DFT results

CsNdS2 (P63/mmc, hexagonal), under biaxial strain of +1.5% in the (0001) plane / DFT (PBEsol) / lattice parameter along the a axis 4.222 Å / c-axis lattice parameter 15.64 Å / volumetric mass density 4.695 g/cm3 / avg. NN distance r_NN 2.989 Å / min. S–1NN distance 2.826 Å / longest S bond length in the first coordination shell 2.826 Å [experiment: unstrained CsNdS2 (P63/mmc): a = 4.205 Å]
Heusler TiCo2Al (Fm-3m, cubic) / DFT (PBEsol) / lattice parameter along the a axis 5.758 Å / volumetric mass density 6.704 g/cm3 / avg. NN distance r_NN 2.493 Å [experiment: a = 5.846 Å (L21 Heusler, polycrystal, X-ray Debye-Scherrer)]